Simulation summary

Within r2SCAN+rVV10, Zn7CuO8 in P4/mmm is found to have a computed band gap of 0.0 eV.

In the lab, ZnV2O6 (C2/m) shows a band gap of 2.09 eV (powder, diffuse reflectance). Within HSE12, brannerite-type ZnV2O6 is found to have a computed band gap of 4.1 eV.